Simulation summary

| Crystal | Space group | System | Functional | Remark | Ionization energy [eV] | experiment |
|---|---|---|---|---|---|---|
| GeSiCSn (11-20) | R3m | 3.7 Å slab | WC | - | 4.85 | - |
| Al3NPAs (11-20) | P3m1 | 3.7 Å slab | LDA | - | 5.72 | - |
| MgScAlO4 (11-20) | R3m | 8.1 Å slab | PBEsol | - | 5.68 | - |
| Cd2PCl (11-20) | R3m | 10.8 Å slab | WC | - | 4.93 | - |
| rock-salt KF (001) | - | 13.6 Å slab | PBE | - | 5.98 | KF (Fm-3m): ionisation energy 10.44 eV (photoelectric threshold) |
| CuNbO3 (11-20) | R-3c | 7.7 Å slab | PBEsol | - | 5.62 | - |
| MgZnO2 (11-20) | P3m1 | 8.2 Å slab | PBEsol | - | 5.76 | - |
| BAs | P6_3/mmc | isolated sheet, N = 2 layers | LDA | - | 5.19 | - |
| V2O5 | - | (010) surface slab, thickness ~12 Å, Se replacing the outermost O atoms | PBE | - | 6.00 | - |
| Cd2SSe (11-20) | P3m1 | 8.4 Å slab | AM05 | - | 6.01 | - |
| Sc5InN6 | C2/m | (100) surface, 9.5 Å film | PBEsol | - | 3.55 | - |
| γ-GaSe | - | isolated sheet, N = 4 layers | revPBE+D3(BJ) | doubtful | 5.14 | GaSe (P-6m2): ionisation energy 5.4 eV (ultraviolet photoemission in ultrahigh vacuum) |